DFT results

Compound	Space group	System	experimental value	Method	Average volume per atom [Å^3/atom]
ScCdNi4	F-43m	-1% uniaxial strain along [001]	-	DFT (PBEsol)	12.9
C40 CrSi2	P6222	-1.5% biaxial strain in the (0001) plane	unstrained CrSi2 (P6422): volume 12.02 Å³/atom (diffraction)	DFT (PBEsol)	11.3
B$_2$PSb	No. 160	-	-	DFT (PBEsol)	14.7
C40 VSi2	P6222	-	volume 12.82 Å³/atom (diffraction)	SevenNet-l3i5 (machine-learned potential)	12.8
CsIF	No. 139	-	-	PET-MAD-S 1.6 (machine-learned potential)	34.4
HfPtPdZn	No. 119	-	-	DFT (PBEsol)	15.6
zincblende LiF	-	-	LiF (Fm-3m): volume 8.17 Å³/atom (diffraction)	SCAN+rVV10	9.6
HfAgGa	No. 187	-	-	DFT (PBEsol)	17.5
LaY$_3$Sb$_2$Se$_2$	No. 6	-	-	HSE06 hybrid DFT	27.8
Ti3S5Se	P3m1	-	-	HSE06+D3(BJ)	18.4
NiAu$_8$	No. 139	-	-	r2SCAN meta-GGA	16.8
K$_2$CaH$_3$F	No. 71	biaxially strained by -1% in the (001) plane	-	PBEsol+D4	18.4